First-principles data

1. 3R-TaS2 (R3m): r²SCAN+D3(BJ) volume per atom 19.4 Å³/atom [experiment: TaS2 (Fmm2): volume 35.06 Å³/atom (diffraction)]